DFT results

Nb2F (space group Fmmm, No. 69) by DFT-PBEsol -> volumetric mass density 7.298 g/cm3, mean nearest-neighbour distance 2.075 Å, unit-cell parameter a 3.321 Å, cell length b 4.277 Å, c-axis length 13.12 Å, Nb-site bond distance averaged over the first neighbor shell 2.075 Å
Zn6S5Se (space group P3m1), -2% biaxial strain in the (0001) plane by SevenNet-l3i5 (machine-learned potential) -> average volume per atom 20.3 Å³/atom
Ga2CO (space group P-6m2, No. 187) by MACE-MPA-0 (machine-learned potential) -> minimum optical phonon frequency ω_min at the Γ point (imaginary modes negative) -254.6 1/cm
LiNbO3-type LiTaO3 by DFT (LDA) -> calculated E_gap 3.84 eV; vs experiment: band gap = 4.53 eV (powder, diffuse reflectance)
CaMnTe2 (space group C2/m) by DFT-PBE -> unit-cell parameter a 7.511 Å, cell length b 4.304 Å, c-axis length 7.496 Å, volumetric mass density 5.097 g/cm3, mean nearest-neighbour distance 2.994 Å, conventional unit cell angle β 109.7 degrees
ZrNbTi2O8 (space group C222, No. 21), (010) biaxial strain, ε = +0.8% by DFT (LDA) (remark: doubtful: the average over energy may be far from the value at the Fermi level itself, and can even change the other way) -> electronic DOS in a window of about ±0.4 eV centered on the Fermi energy 0.361 states/eV per atom
AlB6N7 (space group Fmm2, No. 42), under an applied pressure of 4 GPa by r²SCAN+D3(BJ) -> unit-cell parameter a 6.019 Å, cell length b 18.22 Å, c-axis length 4.424 Å, volumetric mass density 2.600 g/cm3, mean nearest-neighbour distance 1.456 Å, smallest first-neighbour distance of aluminum 1.729 Å
Sc2InAl2N5 (space group C2/c) by DFT-PBE -> electron effective mass m* 0.46 m_0
TiZn (space group Pm-3m, No. 221), under an applied pressure of 9 GPa by DFT-PBEsol (remark: without LO-TO splitting) -> maximum zone-center phonon frequency (no LO-TO splitting) 261 1/cm
Ga5AsSb4 (space group I-4, No. 82) by DFT-PBE (remark: doubtful: it includes the strain energy of another functional's geometry) -> formation energy per atom -0.18 eV atom⁻¹
Al2SeS (space group Pmn21) by PET-MAD-S 1.6 (machine-learned potential) -> formation energy per atom -0.87 eV atom⁻¹
ScGaN2 (space group P4/mmm, No. 123) by SevenNet-0 (machine-learned potential) (remark: without LO-TO splitting) -> maximum zone-center phonon frequency (no LO-TO splitting) 591 1/cm
PtS2, atomically thin sheet, biaxially strained in plane by +2.4% by rSCAN -> strain energy 14.49 meV per atom, average in-plane stress σ_2D (+ tensile, − compressive) 2.685 N/m
LuCoSn4 (space group Cmmm) by DFT-PBE -> formation energy per atom -0.26 eV atom⁻¹
RbNaH2O2 (space group Pm, No. 6), (001) biaxial strain, ε_∥ = +3%, ε_⊥ = 0 by SevenNet-0 (machine-learned potential) (remark: without LO-TO splitting) -> maximum zone-center phonon frequency (no LO-TO splitting) 3760 1/cm
Heusler MnCo2Si by DFT-PBEsol -> B_0 245 GPa
Ag5In3Sb4 (space group Pmm2, No. 25), strained +3.6% in shear between [001] and [010] by vdW-DF (remark: doubtful) -> electronic DOS in a window of about ±0.4 eV centered on the Fermi energy 0.370 states/eV per atom
Heusler FeNi2Si (space group Fm-3m) by LAK -> calculated E_gap 0.00 eV
Pb2CaTa3O9 (space group P4/mmm, No. 123) by DFT-PBEsol -> electronic DOS in a window of about ±0.4 eV centered on the Fermi energy 0.351 states/eV per atom
LaGdO3 (space group P3m1, No. 156), (0001) biaxial strain, ε = +2% by DFT-HSE06 -> calculated E_gap 5.47 eV
AgGaS2 (space group P-4m2) by PET-OMAD-S (machine-learned potential) -> formation energy per atom -0.50 eV atom⁻¹; vs experiment: AgGaS2 (I-42d): formation enthalpy = -302.8 kJ/mol (298 K, EMF)
Al5P3As2 (space group R3m, No. 160) by revPBE+D3(BJ) -> electron effective mass m* 0.33 m_0
Mn6Pd7Al13 (space group R-3, No. 148) by DFT-PBE -> total magnetic moment per atom 0.65 Bohr magnetons per atom
InGa4AlP6 (space group Cm, No. 8), (100) biaxial strain, ε = +1.5% by DFT-PBEsol -> electron effective mass m* 0.31 m_0